La2Ru2Ir2AsP3 (space group C2); HSE06; formation energy -1.1 eV per atom
tetragonal CrO₄Pd (space group I4₁md, no. 109), (110) face, 4.5 Å thick layer; LDA; ionization potential 7.0 eV
rhombohedral ordered In₀.₆Ga₀.₄As₀.₄Sb₀.₆ (space group R3m, no. 160), As-site Ge (next to 4 In), 1 of 8 replaced; SevenNet-0+D3(BJ) (machine-learned potential); substitution energy 0.6 eV
Ca2Pd3AuGa4 (space group P-4m2), neutral Au-on-Ca antisite, 30-atom cell, from the pure elements; r2SCAN+SOC (remark: doubtful: it includes the strain energy of another functional's geometry); formation energy 2.6 eV
orthorhombic Ag₂AlAu₅ (space group Pbam, no. 55), (100) face, 8.4 Å thick layer; PET-OMAD-S (machine-learned potential); surface energy 1.1 J/m²
orthorhombic ordered Hf₀.₅Ti₀.₅Se₂ (space group Imma, no. 74), neutral Se self-interstitial, 24-atom simulation cell; r²SCAN (remark: doubtful: the moment doesn't fit the electron count, so bands are partly filled on this k-mesh); computed gap between filled and empty levels 0.000 eV
tetragonal NbRu₂Zr (space group P4/mmm, no. 123), Zr-site Hf, 1 of 8 replaced; HSE06; substitution energy -0.2 eV
tetragonal Co₄Ni₄Pt (space group I4/mmm, no. 139), neutral Co vacancy defect, pure-element reservoirs, 27-atom supercell; BEEF-vdW (remark: doubtful: it includes the strain energy of another functional's geometry); formation energy 1.5 eV
Ba₃Cl₂Sn, (010) film, thickness ≈ 10 Å, indices referred to the ordered cell, Ca substituted for the outermost Ba; BLYP; electron affinity 2.1 eV
1T-hafnium ditelluride; HSE06+D3(BJ); density of states within about 0.4 eV of the Fermi level 0.168 states/eV per atom
RhPtPdSn (space group Pmmm), neutral Sn vacancy, 32-atom cell; TM; density of states within about 0.4 eV of the Fermi level 0.883 states/eV per atom
orthorhombic ordered Hg₀.₄Zn₀.₆S (space group Imm2, no. 44); GGA-PBEsol; lowest optical phonon at the zone centre (negative if imaginary) 24.77 cm⁻¹
Sr2Bi2O2S3 (space group C2/m); HSE06; formation energy -1.6 eV per atom
ZrTi3Au4In8 (space group I4/mmm); vdW-DF2 (remark: doubtful: it includes the strain energy of another functional's geometry); formation energy 0.0 eV per atom
triclinic Cu₂In₂S₅Zn (space group P1, no. 1), In-site Hg (site 1 of 2), 1 of 8 replaced; HSE06; computed widest gap near the Fermi level 1.124 eV; computed gap between filled and empty levels 0.000 eV
trigonal CaP₂Zn₂ (space group P-3m1, no. 164), (10-11) face, 12.3 Å thick layer; HSE06@PBE; ionization potential 5.3 eV [lab value: CaP2Zn2 (P-3m1): ionisation energy 5 eV (powder, photoelectron yield spectroscopy)]